Computed values

formula; space group; case; theory; remark; result; measured
beta-cristobalite SiO2; I-42d; -; optB88-vdW; without LO-TO splitting; highest optical phonon frequency at Γ 1071 cm^-1; SiO2 (rutile (stishovite), P42/mnm): highest zone-centre phonon = 967 cm⁻¹ (Raman scattering)
monoclinic Cd4SSe3; Pm; (001) plane strained biaxially by -0.8%; evGW0@r2SCAN; -; calculated direct band gap 1.526 eV; -
monoclinic Mo2TiSe6; C2/m; in the Zr2TiSe6 lattice; r2SCAN+rVV10; -; frequency of the lowest Γ-point optical mode (negative values denote imaginary frequencies) -102.8 cm^-1; -
rhombohedral Gd3GaO6; R3; -; HSE; doubtful; directional harmonic mean hole mass ⟨1/m_h*⟩⁻¹ 2.373 m_0; -
tetragonal dimolybdenum nitride (Mo2N); I4_1/amd; -; r²SCAN; -; "ρ 9.534 g/cc; mean distance to the closest neighbouring atom 2.089 Å; unit-cell parameter a 4.257 Å; length of lattice vector c 7.916 Å; average nearest-neighbor distance at the 3-coordinate Mo site 2.117 Å"; density = 9.3 g/cm³ (β, tetragonal), a = 4.21, c = 8.06 Å (tetragonal)
monoclinic AgCdInSe3; Cm; -; HSE; -; calculated band-gap energy 0.75 eV; -
ScNbMoGa; P4mm; +0.5% biaxial strain in the (110) plane; r²SCAN; without LO-TO splitting; highest optical phonon frequency at Γ 267 cm^-1; -
CdSnAsSb; Cc; -; r²SCAN; -; ΔE_f -0.14 eV per atom; -